Computed values

Compound & Space group & System & Theory & Calculated lowest direct bandgap [eV] & measured \\
\hline
SnSSe & P3m1 & sheet, 2 layers & HSE06@PBE & 1.844 & - \\
alpha-cristobalite GeO$_2$ & #92 & (100) facet, t$_{film}$ = 10.0 Å & PBE0@PBE & 5.885 & bulk GeO2 (rutile, P42/mnm): band gap = 4.68 eV \\
GeSiCSn & #156 & (11-20) facet, t$_{film}$ = 7.5 Å & PBE+rVV10L & 0.148 & - \\
Al2O3 & - & (0001) film, about 9 Å thick, with Ga for the outermost Al & SCAN & 4.513 & - \\
SnPtS$_4$ & #74 & (110) facet, t$_{film}$ = 7.6 Å & PBE0@PBE & 1.994 & - \\
GaAlAsSb & P3m1 & (11-20) surface, 6.3 Å film & HSE06 & 1.580 & - \\
HgSe & - & slab cut parallel to the (110) plane, ≈9 Å thick, Se → Te substitution at the outermost Se sites & LAK & 0.770 & - \\
HfSnO$_4$ & #109 & (110) facet, t$_{film}$ = 4.8 Å & PBEsol & 2.344 & - \\
Mg$_2$Ge & - & slab cut parallel to the (111) plane, approximately 11 Å thick & PBE0@PBE & 1.920 & - \\
SnGeTe$_2$ & #123 & (110) facet, t$_{film}$ = 12.2 Å & WC & 0.511 & - \\
YNbO4 & P2/c & - & PBE0@PBE & 6.490 & YNbO4 (C2/c): band gap = 4.4 eV (transmittance) \\
HfSSe & #156 & - & rSCAN & 1.891 & - \\
InGaN2 & Cm & - & PBEsol & 0.589 & In0.5Ga0.5N (alloy, wurtzite, P63mc): band gap = 1.75 eV (film, 295 K, optical absorption) \\
SiS$_2$ & - & slab cut parallel to the (110) plane, approximately 14 Å thick & PBE & 2.520 & - \\
Ga$_2$NAs & #160 & (11-20) facet, t$_{film}$ = 5.4 Å & PBE & 0.674 & - \\
rutile HfO$_2$ & - & (001) facet, t$_{film}$ = 9.6 Å & RPBE & 4.131 & bulk HfO2 (phase not stated): smallest direct gap = 5.9 eV \\
α-quartz SiO$_2$ & #154 & (0001) facet, t$_{film}$ = 10.9 Å & HSE06@PBE & 5.723 & bulk SiO2 (P42/mnm): optical gap = 8.75 eV (single crystal, 290 K, optical absorption threshold) \\
SnBiSbTe$_4$ & #12 & free-standing 2D crystal, 1L nanosheet & HSE06@PBE & 1.014 & - \\
Mg$_5$CdO$_6$ & #12 & (100) facet, t$_{film}$ = 13.9 Å & LDA & 0.956 & - \\
cubic AlN & #216 & (110) facet, t$_{film}$ = 4.6 Å & r²SCAN+rVV10 & 2.677 & AlN (F-43m): smallest direct gap = 5.93 eV (film, spectroscopic ellipsometry) \\
hexagonal ZnS & - & (10-10) facet, t$_{film}$ = 9.8 Å & HSE06@PBE & 3.508 & bulk ZnS (2H, P63mc): band gap = 3.91 eV (2 K, gap at Gamma) \\
Cd2ZnSe3 & I-4m2 & - & PBE & 0.622 & Cd2ZnSe3 (alloy, P63mc): band gap = 1.99 eV (295 K, photoluminescence) \\
BeZnO$_2$ & #122 & (110) facet, t$_{film}$ = 6.1 Å & HSE06@PBE & 4.666 & - \\
Sc5AlN6 & C2/m & - & PBE & 0.453 & - \\